{"compound": "Zn7S6Se", "space_group": "Imm2", "system": "-1% biaxial strain in the (001) plane", "method": "mBJ", "average electron effective mass [mₑ]": 0.26}
{"compound": "PtPdSi2", "space_group": "Pmn21", "system": "+3% uniaxial strain along [010]", "method": "PBE", "average DOS within approximately ±0.2 eV of the Fermi level [states/eV per atom]": 0.247}
{"compound": "CuAl2CGe", "space_group": "P3m1", "method": "PET-OMAD-S (machine-learned potential)", "volume [Å³/atom]": 14.5}
{"compound": "Zn2SbI", "space_group": "P-6m2", "method": "PBEsol", "volume [Å³/atom]": 24.4}
{"compound": "SbVC2", "space_group": "P63mc", "method": "PET-MAD-S 1.6 (machine-learned potential)", "elastic stiffness c44 [GPa]": 37.48, "Hill-averaged Poisson ratio": 0.333, "v_L (polycrystal) [km s⁻¹]": 6.231, "isotropic aggregate V_S [km s⁻¹]": 3.118, "Θ_D (elastic) [K]": 433.0}
{"compound": "Fe2PtPd3Ni2", "space_group": "Amm2", "system": "on the lattice of Fe2CoPd3Ni2", "method": "PBEsol", "total magnetic moment per atom [μB/atom]": 1.11}
{"compound": "spinel MgRh2O4", "space_group": "Fd-3m", "method": "PBEsol", "remark": "doubtful", "ε_s": 10.8}
{"compound": "MgW", "space_group": "Cmmm", "system": "-1% biaxial strain in the (010) plane", "experimental value": "unstrained MgW (P2/c): volume 32.58 Å³/atom (diffraction)", "method": "PET-OMat-S (machine-learned potential)", "volume [Å³/atom]": 16.9}